{"compound": "monoclinic SnK5As3", "space_group": "P21/c, No. 14", "method": "r2SCAN+rVV10", "volume [Å³/atom]": 31.7, "observed": "volume 32.29 Å³/atom (293 K, diffraction)"}
{"compound": "B2 MnNi", "space_group": "Pm-3m", "method": "r2SCAN", "largest atomic moment [μB]": 3.78, "magnetisation [T]": 2.25, "size of the spin polarisation at Fermi level [%]": 39, "lead of parallel spins over the best other order [meV per magnetic atom]": 141}
{"compound": "tetragonal Ti2Ge(1 0 1) surface", "space_group": "I4/mcm, No. 140", "method": "r2SCAN", "surface energy [J/m2]": 1.95}
{"compound": "Ta3Mn7FeAl", "space_group": "P3m1", "method": "r2SCAN", "bulk modulus [GPa]": 133}